Simulation summary

According to GW (G0W0@PBE), CClN [Pmmn] has a computed smallest direct gap of 9.177 eV.
According to hybrid DFT (HSE06), the Ca-Mg-Bi compound CaMg$_{2}$Bi$_{2}$ [P$\bar{3}$m1] ((0001) biaxial strain, ε$_{∥}$ = +1.5%, ε$_{⊥}$ = 0) has a computed smallest direct gap of 0.862 eV.
At the B1WC level, Cd4SSe2Te [P-4m2] (at 4 GPa) shows a computed smallest direct gap of 1.411 eV.
According to DFT (LDA), Ag$_{2}$AuTlTiSe$_{4}$ [P$\bar{4}$2m] (in the Ag$_{2}$AuTlTiS$_{4}$ lattice) has a computed smallest direct gap of 1.575 eV.
At the DD-r2SCANH level, the cesium rubidium chloride CsRb$_{2}$Cl$_{3}$ [P$\bar{3}$m1] shows a computed smallest direct gap of 8.371 eV.
According to hybrid DFT (HSE06), the lanthanum aluminum oxide LaAlO$_{3}$ [Imma] has a computed smallest direct gap of 5.282 eV. Experimentally, LaAlO3 (R-3c) has a band gap of 5.6 eV (single crystal, optical measurement).
According to CAM-B3LYP, ScHOSe [P2$_{1}$/m] has a computed smallest direct gap of 5.773 eV.
At the hybrid DFT (HSE06) level, Ba2WO5 [Pnma] (+3% uniaxial strain along [001], other dimensions held) shows a computed smallest direct gap of 4.298 eV. Experimentally, unstrained Ba2WO5 (Pnma) has a band gap of 3.9 eV (powder, UV-vis diffuse reflectance).
According to hybrid DFT (HSE06), ordered AlP$_{0.8}$As$_{0.2}$ [I$\bar{4}$m2] (4 GPa) has a computed smallest direct gap of 2.281 eV.
According to B1WC, ordered Ge$_{0.25}$Si$_{0.75}$ [P3m1] (2 GPa) has a computed smallest direct gap of 1.546 eV.
According to hybrid DFT (HSE06), ordered Cd$_{0.5}$Mg$_{0.5}$Se [P4/mmm] (in the CdMgS$_{2}$ lattice) (remark: doubtful) has a computed smallest direct gap of 1.818 eV.
According to hybrid DFT (HSE06), RbCaSbI6 [P312] (+1.5% biaxial strain in the (0001) plane) has a computed smallest direct gap of 3.239 eV, an energy relative to the unstrained cell of 1.291 meV/atom and a mean in-plane stress, positive in tension of 0.283 GPa.
At the DD-RSH-CAM+SOC level, the lutetium indium oxide LuInO$_{3}$ [P2$_{1}$/m] shows a computed smallest direct gap of 5.318 eV.
According to vdW-DF3-opt2, hexagonal LiO [P63/mmc] has a computed smallest direct gap of 2.062 eV. Experiment gives it an optical gap of 3.0 eV (powder, 295 K, UV/Vis diffuse reflectance).
According to hybrid DFT (HSE06), ordered Cd$_{0.5}$Mg$_{0.5}$S$_{0.5}$Se$_{0.5}$ [R3m] has a computed smallest direct gap of 2.199 eV.
According to hybrid DFT (HSE06), the copper thallium aluminum selenide Cu$_{2}$TlAlSe$_{4}$ [I$\bar{4}$2m] has a computed smallest direct gap of 0.546 eV and a hole mass (harmonic mean over directions) of 0.237 m_e.
According to ωB97X, WSnO4 [P213] has a computed smallest direct gap of 9.554 eV. When WSnO4 (P213) is measured, the optical gap is 2.91 eV (β, powder, microcubes).
According to HISS, Y2Ag2Se3S [Cm] (at 8 GPa) has a computed smallest direct gap of 2.726 eV.
According to DD-RSH-CAM, ordered MgSiP$_{0.5}$Sb$_{0.5}$As [C2] ((001) in-plane biaxial strain of +3%) has a computed smallest direct gap of 1.568 eV.
At the hybrid DFT (HSE06) level, Lu2C3N6 [R-3c] (-0.8% uniaxial strain along [1-100]) shows a computed smallest direct gap of 5.521 eV.
According to revPBE0, the cesium aluminum silicide CsAlSi [P6$_{3}$/mmc] has a computed smallest direct gap of 1.308 eV.
According to hybrid DFT (HSE06), the sodium gallium arsenide NaGaAs [C2/m] (3 GPa) has a computed smallest direct gap of 1.196 eV.
According to HSE06+D3(BJ), Ge2SnS3Se3 [P3m1] has a computed smallest direct gap of 1.102 eV.
According to GW (G0W0@r2SCAN), BaZnOTe [P6$_{3}$mc] has a computed smallest direct gap of 3.345 eV.